According to r2SCAN, VFeCoGa (space group F-43m) (-1.6% uniaxial strain along [001]) (remark: doubtful) has a volume per atom of 11.6 Å3/atom.
At the PBEsol level, EuI2 (space group Pnma) shows a volume per atom of 39.2 Å3/atom. When it is measured, the volume is 41.82 Å³/atom (293 K, diffraction).
According to PBEsol, Sn2TiGe3Se12 (space group P1) has a volume per atom of 27.7 Å3/atom.
According to PET-OMat-S (machine-learned potential), Ta2FeSi2 (space group P4/mbm) (at 2 gigapascals) has a volume per atom of 14.2 Å3/atom.
According to PBEsol, Sr2Pd3ZnGe4 (space group P-4m2) (+0.5% uniaxial strain along [001]) has a volume per atom of 19.4 Å3/atom.
According to GFN1-xTB (tight binding), 4H-GeC (space group P63mc) (-4.5% uniaxial strain along [0001]) has a volume per atom of 12.1 Å3/atom.
According to PBEsol, FePd2Ni (space group I4/mmm) has a volume per atom of 12.9 Å3/atom.
At the PBEsol level, Mn6ZnSn (space group Pm) shows a volume per atom of 12.7 Å3/atom.
At the HISS+SOC level, Mg2AgF5 (space group Cmcm) (-2% biaxial strain in the (001) plane) shows a volume per atom of 12.3 Å3/atom.
At the PBEsol level, Ta2N (space group P-31m) (+1.5% biaxial strain in the (0001) plane) shows a volume per atom of 13.4 Å3/atom.
According to r2SCAN+D3(BJ), V2SnPt2Se10 (space group Cm) has a volume per atom of 21.9 Å3/atom.
According to PET-OMat-S (machine-learned potential), Cs2CrClBr5 (space group I4mm) ((001) biaxial strain, ε = +1.2%) has a volume per atom of 36.2 Å3/atom.